Computed values

In experiments on ZnO (P63mc), the volume is 11.90 Å³/atom (298 K, diffraction). At the rev-vdW-DF2 level, wurtzite ZnO (P63mc) (remark: has imaginary modes) shows a volume of 12.1 Å³ per atom. According to rev-vdW-DF2, CH2CHCHCH2* → CH2CHCHCH* + H* on Ru(10-15) (remark: this method missed its lab check) has an activation barrier from the adsorbed reactant of 0.91 eV and an energy of the transition state relative to the gas-phase reactant of -2.26 eV. At the harmonic transition-state theory on optB88-vdW//rev-vdW-DF2 level, BO_ads → B_ads + O_ads on tetragonal-phase WSi2(112), Si-terminated (remark: the same calculation in rev-vdW-DF2 missed its lab check on barriers; an adsorbed atom has sunk below the surface; the surface itself rearranges; a lower path, on which other bonds change too, may exist; the barrier may be too low, as DFT didn't follow the whole path) shows a log10 of the backward rate constant in s⁻¹ (300 °C, per site at unit coverages) of 1.7. According to scalar-relativistic r2SCAN, an isolated pair of neutral H and Pd atoms (lowest electronic state found, spin-unrestricted) has an expectation value of S² (1.2 Å apart) of 0.75 and an expectation value of S² (1.3 Å apart) of 0.75. At the r2SCAN+rVV10//rev-vdW-DF2 level, O3* → O2* + O* on Rh(211) (remark: not checked against measurements; the slab's lower magnetic state isn't used) shows a reaction energy (each species adsorbed separately) of -2.96 eV. According to rev-vdW-DF2, the reaction 17/4 IrSi(s) + Ir(Me-amd)(CO)2(g) → 7/4 Ir3Si(s) + 1/2 Si3N4(s) + SiO2(s) + 15/4 C(s) + 9/4 CH4(g) (Me-amd: N,N'-dimethylacetamidinate) (remark: this method missed its lab check, putting depositions too far uphill) has an electronic reaction energy of -8.65 eV, a reaction free energy with each gas at 1 bar (200 °C) of -8.55 eV, a reaction free energy with each gas at 1 bar (300 °C) of -8.51 eV and a reaction free energy with each gas at 1 bar (400 °C) of -8.45 eV. According to r2SCAN-D4/SMD//B3LYP-D4, the aqueous cleavage of the W-O bond of WO2(OH)-OWO2OH (a cluster model of WO3) by acid hydrolysis with H3O⁺ (3 further explicit waters, etchant at 1 mol/L, hydrolysis) (remark: this method missed its lab check; the change with temperature is unreliable; probably too high, as the hydronium must stay beside the bond; the metal has fewer neighbors than in many solids, so may react far more easily than its film; the metal may hold too few waters; ωB97M-V's barriers on metals are below measured ones; forms with a further bridge, which can be much lower, were left out) has a log10 of the Eyring rate per bond in s⁻¹ (80 °C, 1 mol/L of etchant) of 4.3 and a log10 of the Eyring rate per bond in s⁻¹ (160 °C, 1 mol/L of etchant) of 3.7. According to optB88-vdW//rev-vdW-DF2, Ta(NH2)(HF)F4 adsorbed on the N termination of epsilon-TaN(10-11) (remark: the same calculation in rev-vdW-DF2 missed its lab check; some starts fell apart, so it may be short-lived) has a formation energy (against Ta(s), HF(g), NH3(g) and H2(g)) of -9.30 eV. At the a mean-field microkinetic model on r2SCAN+rVV10//rev-vdW-DF2 (worse than guessing on published processes) level, thermal atomic layer deposition of Mo on Mo(110) using Mo(C6H6)2, CH3CH2I and H2, pulsed in that order (doses: 10 Pa for 2 s then 100 Pa for 10 s then 100 Pa for 10 s, with 5 s purges) (remark: this model missed its lab check; the model has no sink for the precursor's carbon, so any that stays limits growth; self-limited growth, with solid MoC favoured; may be a numerical spike; growth that counts as self-limited may still rise with the dose) shows a net Mo growth per cycle (400 °C) of 0.15 atoms/nm². According to r2SCAN meta-GGA, an O atom (bonded to 2 Ga and 1 Zn; 2.85 Å from the defect) (the higher in coupling of 2 such) at an O vacancy holding two H (charge 0; as two H on metals; the missing O was bonded to 3 Ga; nearest metals Ga at 1.6 Å, Ga at 2.2 Å, Ga at 3.1 Å, Zn at 3.2 Å and Ga at 3.3 Å) in amorphous gallium-zinc oxide (2:1 Ga:Zn) (remark: such values missed their lab check; a learned potential made the glass) has a quadrupole coupling C_Q of ¹⁷O of 5.37 MHz and a field-gradient asymmetry η of 0.33. According to collision theory for hard spheres 5 Å across, the gas-phase abstraction WCl6 + SiCl3 → WCl5 + SiCl4 (remark: not checked against measurements; no saddle was found, and the real rate may be far lower; one step's saddle wasn't found in DFT) has a log10 of an upper bound on the rate constant in cm³ molecule⁻¹ s⁻¹ (100 °C, high-pressure limit) of -9.7, a log10 of an upper bound on the rate constant in cm³ molecule⁻¹ s⁻¹ (200 °C, high-pressure limit) of -9.6, a log10 of an upper bound on the rate constant in cm³ molecule⁻¹ s⁻¹ (300 °C, high-pressure limit) of -9.6 and a log10 of an upper bound on the rate constant in cm³ molecule⁻¹ s⁻¹ (400 °C, high-pressure limit) of -9.5. At the r2SCAN+rVV10 level, wurtzite AlN alloyed with Lu at 33.3% of the cation sites (film orientation (0001), 0% biaxial strain, Al32Lu16N48 simulation cell, one quasi-random structure) (remark: not checked against measurements) shows a static permittivity perpendicular to c (at fixed strain) of 9.28 and a static permittivity along c (at fixed strain) of 12.13. At the r2SCAN+rVV10 level, the reaction SiCl4(g) → SiCl3* + Cl* (dissociative adsorption; SiCl3 goes to the C atom and Cl to the Si atom) at an atom of a step's edge and the lower terrace's nearest (bare C and bare Si) on otherwise H-terminated 4H-SiC(0001) with bilayer steps (2.62 nm² surface cell) shows a zero-point correction to the activation barrier (from the adsorbed state) of 0.02 eV, a zero-point correction to the transition-state energy (relative to the separated reactants) of 0.03 eV, a zero-point correction to the adsorption energy before reaction of 0.01 eV and a zero-point correction to the reaction energy (from the separated reactants to the product) of 0.06 eV. At the r2SCAN meta-GGA level, an In atom (bonded to 5 O at 2.03 to 2.22 Å) in a-In–Ga–Zn–O with cation ratio In:Ga:Zn = 2:1:1 (pristine structure from quench run 1) (remark: such values missed their lab check, which had only other elements; a learned potential made the glass) shows a quadrupole coupling C_Q of ¹¹⁵In of -201 MHz and a field-gradient asymmetry η of 0.51. According to PBE0-D3(BJ)//ωB97X-D3(BJ), the gas-phase dissociative electron attachment e⁻ + AlMe2(AsH3) → AlMe(AsH3) + CH3⁻ (remark: not checked against measurements) has a thermochemical threshold energy at 0 K of 2.28 eV. According to HSE06 hybrid DFT, a Si dangling bond (backed by three Si) near the interface of HfO2/SiO2 on Si(001) (0.6 Å into the Si from interface 4, the lower (001) face of Si against SiO2, total charge 0, reaction: Si• + H2 → Si-H + H) (remark: one path at one site in one model; the released atom ends up bonded, not free; an end point may not be fully relaxed; this method missed its lab check) has an energy of the initial state relative to the neutral dangling bond alone and H2 in the gas of 0.32 eV and a reaction energy from separated reactants to separated products of 1.23 eV. According to r2SCAN+rVV10, the reaction O-SiHCl2* + H → O-SiHCl* + HCl (ligand's removal by a hydrogen atom; following O-H* + SiHCl3 → O-SiHCl2* + HCl; the grafted Si is bonded to one O of the surface) on low-cristobalite SiO2(101) carrying 4.9 single (Q³) SiOH groups per 100 Å² (1.63 nm² supercell) has a H-Cl distance at the transition state (a bond that the reaction forms) of 1.49 Å, a Si-Cl distance at the transition state (a bond that the reaction breaks) of 2.37 Å and a lower bound on the transition state's imaginary frequency of 344 cm-1. At the r2SCAN+rVV10 level, a free-standing (100) slab of tetragonal (P42/nmc) Hf0.5Zr0.5O2 with 8 cation layers (bare slab biaxially strained by -1.5%, Hf and Zr on alternating cation planes, indices based on a 3.6 × 3.6 × 5.2 Å unit cell) (remark: not checked against measurements; the film left that phase as it relaxed, and what it became depends on the search) shows an excess energy per surface area (mean of both faces, relative to the equally strained crystal) of 1.614 J/m², an energy relative to the bulk monoclinic (P21/c) phase without strain of 562.8 meV per cation and a magnitude of the difference between its faces' vacuum levels of 0.00 eV. According to r2SCAN+rVV10 on rev-vdW-DF2 geometries, an ordered monolayer of the thiol C4H10S (R-SH → RS* + ½ H2, R = butyl) on bare Ag(111) (5.56 molecules per nm², 2 per cell) (remark: not checked against measurements) has a work function of the uncoated surface of 4.53 eV. According to r2SCAN-D4//ωB97X-D3(BJ), the gas-phase addition of CH3OH to RuO4 to form RuO2(OHCH2O)(OH) (remark: not checked against measurements) has a reaction enthalpy at 298 K of -133.3 kJ/mol. According to harmonic transition-state theory on RPBE//rev-vdW-DF2, the reaction Ti(CH3)Cl2* → TiCl2* + CH3* on Si-terminated C54-TiSi2(111) has a log10 of the backward rate constant in s⁻¹ (300 °C, per site at unit coverages) of 6.6. At the r2SCAN-D4/SMD//B3LYP-D4 level, the aqueous cleavage of the Si-O bond of Si(CH3)2F-OSiH3 (a cluster model of a low-k organosilicate) by OH⁻ (3 further explicit waters, etchant at 1 mol/L, associative path) (remark: this method missed its lab check) shows a Gibbs energy barrier at 25 °C (largest rise from the reactants or any minimum reached first) of 46.5 kJ/mol and a log10 of the Eyring rate per bond in s⁻¹ (25 °C, 1 mol/L of etchant) of 4.6. According to ωB97M-V//ωB97X-D3(BJ), the gas-phase dissociation WF2(NH2) → WF(NH2) + F (remark: not checked against measurements; a ground state's spin is unsure) has a bond dissociation energy at 0 K of 5.69 eV. At the r2SCAN+rVV10 level, an isolated slab of 6 cation layers cleaved from bulk rutile TiO2 (P42/mnm) along the (100) plane (ε_∥ = -2% (biaxial), no surface passivation) (remark: not checked against measurements) shows a mean bond length of O bound to 2 cations (at the surface) of 1.83 Å, a mean Bader charge of O bound to 2 cations (at the surface) of -1.06 e, a mean bond length of O bound to 3 cations (at the surface) of 1.97 Å and a mean Bader charge of O bound to 3 cations (at the surface) of -1.20 e.